formula	space group	case	functional	remark	theoretical VBM–CBM gap [eV]	experiment
Pb2Zn2Ba3Si2	#8	-	HSE	-	0.00	-
Zn6CoMn	#225	-	WC	-	0.00	-
PbYbLi	#187	-	GGA-PBEsol	4f levels left out	0.00	-
baddeleyite-type TaNO	-	+2.25% shear strain between [001] and [010]	HSE	-	3.18	unstrained TaNO (P21/c): band gap 2.5 eV
NiIr3La2P4	#115	+2.4% shear strain between [110] and [001]	GGA-PBEsol	-	0.00	-
Lu2Br5	#11	+1.5% uniaxial strain along [010]	r2SCAN+D3(BJ)	-	0.00	-
Si5C3	#115	at 6 GPa	r²SCAN	-	0.00	-
zircon-type ScVO4	I41/amd	+3% biaxial strain in the (110) plane	B1WC	-	3.97	unstrained ScVO4 (I41/amd): optical gap 3.49 eV (77 K, lowest band of the luminescence excitation spectrum)
NiHf3C	#63	-	WC	-	0.00	-
In2CuAu3	#156	-	HSE	-	0.00	-
CdCuNaS2	#156	at 6 GPa	TASK	-	1.46	-
Ga2Co2Se5	#164	on the lattice of Mn2Ga2Se5	HSE	-	0.00	-
In2Al2NAs3	Pmm2	-2% uniaxial strain along [001]	HSE	doubtful	0.22	-
AgH2OCl	#51	-1% biaxial strain in the (001) plane	DD-r2SCANH	-	4.32	-
PbZrO3	R-3c	on the lattice of CaZrO3	N12	-	2.93	-
GaHg2AgS2Se2	#8	-	HSEsol	-	0.57	-
Fe4MnTi	#216	-	r²SCAN	doubtful	0.00	-
Ge2CdS2Te	#164	-	r²SCAN	-	0.58	-
Au2Co7	#162	-	PBEsol+DMFT	-	0.00	-
C6Al2Cl10N2S4	P-1	at 1.5 GPa	HSE06+D3(BJ)	-	1.50	-
Zn4PbSe5	#119	-	GGA-PBEsol	-	0.96	-
AlCo2	Fd-3m	-	TASK	-	0.00	-
brookite titania	#61	-1.5% biaxial strain in the (001) plane	r²SCAN	-	2.69	unstrained TiO2 (brookite, Pbca): band gap 3.0 eV
Ga4BP5	I-4m2	-	HSE	-	1.42	-